Calculated properties

Q: What does HSE06 give for ordered In₀.₅Ga₀.₂₅Al₀.₂₅As [Pm]?
A: The calculated band gap is 0.87 eV.

Task: estimate the PBE0@PBE result for K₄SrSe₂F₂ [P4/mmm] (uniaxial strain ∥ [001]: -1.2%).
Answer: calculated band gap 2.82 eV

Task: estimate the HSE06@PBE result for the lead cadmium telluride PbCdTe₂ [Pmn2₁].
Answer: calculated band gap 1.14 eV

Q: What does PW91 give for PbGeSSe [Pmc21] (-0.5% biaxial strain in the (010) plane)?
A: The calculated band gap is 0.78 eV.

Task: estimate the HSE06 result for zinc-blende GeC [F-43m].
Answer: calculated band gap 2.41 eV

Task: estimate the rev-vdW-DF2 result for ordered Ga₀.₅Al₀.₅N [R3m].
Answer: calculated band gap 2.66 eV

Task: estimate the r2SCAN result for Lu2Zn17 [R-3m].
Answer: calculated band gap 0.00 eV

Q: What does PBEsol give for the lead titanium tin oxide Pb₂TiSnO₆ [P4/mmm]?
A: The calculated band gap is 1.85 eV.

Task: estimate the SCAN result for TaWRu3Co3 [P4mm].
Answer: calculated band gap 0.00 eV

Experimentally, unstrained MgCl2 (R-3m) has a band gap of 9.2 eV.
Task: estimate the MS2 result for CdCl2-type MgCl₂ (biaxial ε∥ = +3%, (0001) plane).
Answer: calculated band gap 5.98 eV

Task: estimate the HSE06 result for the bismuth scandium oxide BiScO₃ [P4mm].
Answer: calculated band gap 2.27 eV

Task: estimate the PBE result for Nb₃V₂CN₄ [R3̄m].
Answer: calculated band gap 0.00 eV

Task: estimate the AM05 result for Cd6S3SeTe2 [P3m1] (+3% biaxial strain in the (0001) plane).
Answer: calculated band gap 0.23 eV

Task: estimate the HSE06@PBE result for HfGeO4 [Cmmm].
Answer: calculated band gap 3.43 eV

Q: What does r2SCAN give for NaAgNb2O6 [R3] (at 2 GPa)?
A: The calculated band gap is 2.17 eV.

Experimentally, SrS (Fm-3m) at ambient pressure has a band gap of 4.1 eV.
Q: What does HSE06@PBE give for B1 SrS (external pressure of 4.5 GPa)?
A: The calculated band gap is 3.39 eV.

Q: What does HSE06 give for In2CS [P3m1] (-1% biaxial strain in the (0001) plane)?
A: The calculated band gap is 0.47 eV.

Task: estimate the PBEsol result for the Fe-Co-Cu compound FeCoCu [P3m1].
Answer: calculated band gap 0.00 eV

Task: estimate the PBEsol+D3 result for ZnCdSn4O6 [Cm] (-0.75% biaxial strain in the (010) plane).
Answer: calculated band gap 0.97 eV

When unstrained Se (P3121) is measured, the band gap is 1.8 eV (0 K).
Q: What does HSE06@PBE give for Se [P3₁21] (biaxially strained by -2.4% in the (0001) plane, cell otherwise fixed)?
A: The calculated band gap is 0.86 eV.

Task: estimate the HSE06 result for the hafnium tin oxide HfSnO₄ [P4̄m2].
Answer: calculated band gap 3.12 eV

Q: What does PBE+D3(BJ) give for MgCdNF [P3m1] (external pressure of 6 GPa)?
A: The calculated band gap is 0.00 eV.

Task: estimate the PBE0@PBE result for HfSi2C3 [Cmc21].
Answer: calculated band gap 1.44 eV

Experiment gives Te (P3221) a band gap of 0.33 eV (hexagonal).
Task: estimate the PBEsol+D3(BJ) result for trigonal Te [P3₂21].
Answer: calculated band gap 0.00 eV